First-principles data

compound  space group  system  theory  remark  result  experiment
YRu2Si2  I4/mmm, No. 139  -  LAK  -  density of states within about 0.2 eV of the Fermi level 0.461 states/eV per atom  -
potassium chloride  -  -  PBEsol  -  volume 30.5 Å³/atom  volume = 31.08 Å³/atom (298 K, diffraction)
β-SrCN2  R-3m  +1.6% biaxial strain in the (0001) plane  PBEsol  -  hole mass (harmonic mean over directions) 0.871 m_e; energy relative to the unstrained cell 2.177 meV/atom; mean in-plane stress, positive in tension 1.384 GPa  -
α-Ti  P63/mmc  -  PBEsol  -  volume 16.7 Å³/atom  volume = 17.66 Å³/atom (diffraction)
ScGaN2  R-3m, No. 166  (0001) in-plane biaxial strain of +0.5%  PBEsol on HSE06 bands + spin-orbit coupling  -  electron mobility at 300 K (mean over directions) 264.5 cm²/(V s); electron mobility at 300 K (in the strained plane, on average) 255.7 cm²/(V s); electron mobility at 300 K (normal to the strained plane) 282.0 cm²/(V s); hole mobility at 300 K (mean over directions) 112.4 cm²/(V s); hole mobility at 300 K (in the strained plane, on average) 48.51 cm²/(V s); hole mobility at 300 K (normal to the strained plane) 240.1 cm²/(V s)  -
ZrVC2  P4/mmm, No. 123  -  r2SCAN  -  volume 11.1 Å³/atom  -
Al2NP  R-3m, No. 166  -  PET-OMAD-S (machine-learned potential)  without LO-TO splitting  top optical phonon 494 cm-1  -
TaSiC2  P3m1, No. 156  -  PBEsol  -  bulk modulus 208 GPa  -